compound; symmetry; theory; remark; result; experiment
β-Zr₂N₂S; -; the RPA on formation and cohesion (on r²SCAN's orbitals); from hcp Zr; formation energy by the RPA -1.85 eV per atom; -
TiPdGe; Pnma; the RPA on formation and cohesion (on r²SCAN's orbitals); from hcp Ti; formation energy by the RPA -0.74 eV per atom; -
Ti₆PdHg; Pm3̄; the RPA on formation and cohesion (on r²SCAN's orbitals); from hcp Ti; formation energy by the RPA -0.21 eV per atom; -
LaRhGe; Pnma; the RPA on formation and cohesion (on r²SCAN's orbitals); -; formation energy by the RPA -0.865 eV per atom; -
pyrochlore Mn₂In₂O₇; -; the RPA on formation and cohesion (on r²SCAN's orbitals); from α-Mn, fcc In and O2 molecules; formation energy by the RPA -1.861 eV per atom; -
ScIn; P4/mmm; the RPA on formation and cohesion (on r²SCAN's orbitals); from fcc In; formation energy by the RPA -0.47 eV per atom; -
K2SiN2; Ibam; the RPA on formation and cohesion (on r²SCAN's orbitals); -; formation energy by the RPA -0.65 eV per atom; -
Sc₂GeSe; R3̄m; the RPA on formation and cohesion (on r²SCAN's orbitals); -; "formation energy by the RPA -1.36 eV per atom; cohesive energy by the RPA 4.88 eV per atom"; -
BaSr₃SbAsO; I4mm; the RPA on formation and cohesion (on r²SCAN's orbitals); from grey As; formation energy by the RPA -1.84 eV per atom; -
PbS2; P-3m1; the RPA on formation and cohesion (on r²SCAN's orbitals); -; "formation energy by the RPA -0.04 eV per atom; cohesive energy by the RPA 2.87 eV per atom"; -
Cd2ZnS3; Imm2; the RPA on formation and cohesion (on r²SCAN's orbitals); -; "formation energy by the RPA -0.86 eV per atom; cohesive energy by the RPA 2.75 eV per atom"; -
chalcopyrite CuGaTe₂; I4̄2d; the RPA on formation and cohesion (on r²SCAN's orbitals); -; "formation energy by the RPA -0.39 eV per atom; cohesive energy by the RPA 2.99 eV per atom"; formation enthalpy = -168.2 kJ/mol, cohesive energy = 3.239 eV per atom (heat of atomization)
Ca₇Zr(BO₃)₆; R3̄; the RPA on formation and cohesion (on r²SCAN's orbitals); from hcp Zr; formation energy by the RPA -3.16 eV per atom; -
Ti₆PtSb; Pm3̄; the RPA on formation and cohesion (on r²SCAN's orbitals); from hcp Ti; formation energy by the RPA -0.52 eV per atom; -
V5Pt; C2/m; the RPA on formation and cohesion (on r²SCAN's orbitals); -; formation energy by the RPA -0.31 eV per atom; -
ScMg2Zn; F-43m; the RPA on formation and cohesion (on r²SCAN's orbitals); -; "formation energy by the RPA -0.11 eV per atom; cohesive energy by the RPA 2.06 eV per atom"; -
PbZrO₄; I4₁/a; the RPA on formation and cohesion (on r²SCAN's orbitals); from hcp Zr; formation energy by the RPA -2.28 eV per atom; -
LaZnGa; P63/mmc; the RPA on formation and cohesion (on r²SCAN's orbitals); -; formation energy by the RPA -0.561 eV per atom; -
SrTe₃O₈; P4₂/m; the RPA on formation and cohesion (on r²SCAN's orbitals); -; "formation energy by the RPA -1.58 eV per atom; cohesive energy by the RPA 3.90 eV per atom"; -
CaWO4; I41/a; the RPA on formation and cohesion (on r²SCAN's orbitals); -; "formation energy by the RPA -2.79 eV per atom; cohesive energy by the RPA 6.09 eV per atom"; formation enthalpy = -1645.2 kJ/mol (single crystal, 298 K)
Pt₃In₄; R3̄m; the RPA on formation and cohesion (on r²SCAN's orbitals); from fcc In; formation energy by the RPA -0.495 eV per atom; -
Ca3N2; C2/m; the RPA on formation and cohesion (on r²SCAN's orbitals); -; "formation energy by the RPA -0.79 eV per atom; cohesive energy by the RPA 3.63 eV per atom"; Ca3N2 (Ia-3): formation enthalpy = -431 kJ/mol (298 K, Barin thermochemical tables)
HgWO4; C2/c; the RPA on formation and cohesion (on r²SCAN's orbitals); -; "formation energy by the RPA -1.64 eV per atom; cohesive energy by the RPA 4.75 eV per atom"; formation enthalpy = -937 kJ/mol, or -1.62 eV/atom (298 K)
BaSeF; Cmce; the RPA on formation and cohesion (on r²SCAN's orbitals); -; "formation energy by the RPA -2.87 eV per atom; cohesive energy by the RPA 4.50 eV per atom"; -
D024 ZrPt₃; -; the RPA on formation and cohesion (on r²SCAN's orbitals); from hcp Zr; formation energy by the RPA -1.11 eV per atom; formation enthalpy = -552 kJ/mol (298 K)
LaScSi; I4/mmm; the RPA on formation and cohesion (on r²SCAN's orbitals); -; formation energy by the RPA -0.63 eV per atom; -
SiP; R3m; the RPA on formation and cohesion (on r²SCAN's orbitals); -; "formation energy by the RPA -0.17 eV per atom; cohesive energy by the RPA 4.08 eV per atom"; SiP (Cmc21): formation enthalpy = -62 kJ/mol (298 K, relative to white phosphorus)
Co₄ZnSi₃; R3; the RPA on formation and cohesion (on r²SCAN's orbitals); from ferromagnetic hcp Co; formation energy by the RPA -0.31 eV per atom; -
CaLaPt; P4/mmm; the RPA on formation and cohesion (on r²SCAN's orbitals); -; formation energy by the RPA -0.701 eV per atom; -
ZrTi₂Al₅; I4/mmm; the RPA on formation and cohesion (on r²SCAN's orbitals); from hcp Zr and hcp Ti; formation energy by the RPA -0.49 eV per atom; -
Mg₃TeO₆; R3̄; the RPA on formation and cohesion (on r²SCAN's orbitals); -; "formation energy by the RPA -2.42 eV per atom; cohesive energy by the RPA 4.52 eV per atom"; -
CaNi4In6; P-6m2; the RPA on formation and cohesion (on r²SCAN's orbitals); from fcc In; formation energy by the RPA -0.20 eV per atom; -